Simulation summary

We ran optB88-vdW on rock-salt InN (space group Fm-3m) (remark: without LO-TO splitting) and found that its highest Γ-point phonon frequency is 236 cm⁻¹. When InN (F-43m) is measured, the highest zone-centre phonon is 457 cm⁻¹ (film, Raman scattering).